Simulation summary

- monoclinic GaS (gallium(II) sulfide) (space group #12), 2D form, 1 ML: r2SCAN+D3(BJ) ionization energy 6.2 eV; vs experiment: GaS (P63/mmc): ionisation energy = 6.5 eV (ultraviolet photoemission in ultrahigh vacuum)
- tetragonal Rh-Ni compound Rh3Ni2 (space group #139), neutral V_Rh (next to 4 Ni and 8 Rh), 25-atom simulation cell: HSE12 (remark: doubtful: the cells may be in different spin or electronic states, so their differences needn't come from the stated change) density of states within about 0.4 eV of the Fermi level 0.769 states/eV per atom
- YbZn11 (space group I41/amd), neutral Yb-on-Zn antisite (site 2 of 3), 24-atom cell: PBEsol density of states within about 0.4 eV of the Fermi level 1.303 states/eV per atom
- monoclinic ordered Sr0.5Ca0.5N2 (space group #5), Lu_Sr, substituted fraction x = 1/4: r2SCAN-L (remark: doubtful: it includes the strain energy of another functional's geometry) substitution energy -0.4 eV
- LaZnF5 (space group C2/c), neutral Cu interstitial, 28-atom cell: vdW-DF-cx net spin moment of the cell 1 μB, largest spin moment on one atom 0.375 μB
- orthorhombic BeH2O2 (space group #19), P_O (site 2 of 2), substituted fraction x = 1/16: HSE06 substitution energy 6.6 eV
- V3Al2C (space group P4132), Cd substituting for Al, 1 in 8: revTPSS (remark: doubtful: it includes the strain energy of another functional's geometry) substitution energy 1.3 eV
- tetragonal cesium cadmium chloride (Cs3CdCl5) (space group #140), Li_Cd, substituted fraction x = 1/4: r2SCAN calculated widest gap near the Fermi level 4.596 eV, calculated gap between filled and empty levels 0.000 eV
- cubic Zr-Co-Ni-Sn compound ZrCoNiSn (space group #216), (110) surface plane, film 11.0 angstroms in thickness: HSE06 density of states within about 0.2 eV of the Fermi level 0.454 states/eV per atom
- tetragonal calcium copper zinc germanide (Ca2Cu4ZnGe3) (space group #115): MS-B86bl density of states within about 0.4 eV of the Fermi level 0.391 states/eV per atom
- Ti2Ag (space group I4/mmm), Y substituting for Ti, 1 in 18: HSE06 density of states within about 0.4 eV of the Fermi level 0.412 states/eV per atom
- monoclinic ordered Cd0.5Hg0.5Te (space group #14), 2D form, 1 ML: GAM electron affinity 4.0 eV
- rhombohedral InGeTe2 (space group #166), (11-20) surface plane, film 6.4 angstroms in thickness: r2SCAN density of states within about 0.2 eV of the Fermi level 0.321 states/eV per atom
- Nb4Co3Rh (space group Fmm2): SevenNet-l3i5 (machine-learned potential) volume 15 Å³ per atom
- orthorhombic Zr6SnGeSi2 (space group #38): MACE-MPA-0 (machine-learned potential) formation energy -0.8 eV per atom
- rhombohedral Mg-Co-Ga compound Mg2Co3Ga (space group #166), neutral V_Co, 24-atom simulation cell: PBEsol density of states within about 0.4 eV of the Fermi level 0.862 states/eV per atom, spin polarisation near the Fermi level -49.03 %, net spin moment of the cell 13.03 μB, largest spin moment on one atom 1.387 μB
- fluorite-type PtSn2, (110) surface plane, film 6.8 angstroms in thickness: HSE06 calculated band gap 0.0 eV
- CrB-type niobium monoboride (space group #63), Zn_Nb, substituted fraction x = 1/14: r2SCAN substitution energy 3.3 eV
- trigonal beryllium zinc telluride (BeZnTe2) (space group #156), (11-20) surface plane, film 10.3 angstroms in thickness: HSE06 calculated smallest direct gap 3.116 eV
- tetragonal Zr-Fe compound Zr3Fe (space group #123), Co_Fe, substituted fraction x = 1/8: HSE06 (remark: doubtful: it includes the strain energy of another functional's geometry) substitution energy -1.3 eV
- monoclinic lead tin sulfide (PbSnS2) (space group #12), (010) surface plane, film 4.1 angstroms in thickness: LDA ionization energy 5.0 eV
- cubic Cu-In-Sn compound CuInSn (space group #216), Ga_In, Ga doping level: 25%: r2SCAN (remark: doubtful) density of states within about 0.4 eV of the Fermi level 0.323 states/eV per atom
- MgRuIrSn (space group F-43m), (110) surface, 6.7 Å film: SG4 work function 4.4 eV
- cubic Hf-Rh-Pd-Sn compound HfRhPdSn (space group #216), (110) surface plane, film 9.2 angstroms in thickness: PBEsol work function 4.2 eV